As4O6 (Fd-3m): theory against experiment

### Density
| source | value | notes |
|---|---|---|
| hybrid DFT (HSE06) | 3.29 g/cm³ | calculated |
| expt. | 3.86 g/cm³ | cubic |
| expt. | 3.87 g/cm³ | arsenolite, 298 K, X-ray density |
| expt. | 3.865 g/cm³ | arsenolite, X-ray density |
| expt. | 3.89 g/cm³ | arsenolite, molecular As4O6 form |

### Volume
| source | value | notes |
|---|---|---|
| hybrid DFT (HSE06) | 19.99 Å³/atom | calculated |
| expt. | 16.98 Å³/atom | diffraction |
| expt. | 16.97 Å³/atom | 295 K, diffraction |

### Band gap
| source | value | notes |
|---|---|---|
| G₀W₀@r2SCAN, by G0W0, as the ionisation rates use it | 7.09 eV | calculated |
| hybrid DFT (HSE06) | 5.40 eV | calculated |
| expt. | 4.0 eV | senarmontite type |

### Formation energy
| source | value | notes |
|---|---|---|
| hybrid DFT (HSE06) | -1.207 eV/atom | calculated |
| expt. | -314 kcal/mol, or -1.36 eV/atom | formation enthalpy, octahedral, 298 K |
| expt. | -656.8 kJ/mol for As2O3, or -1.361 eV/atom | formation enthalpy, arsenolite, 298 K |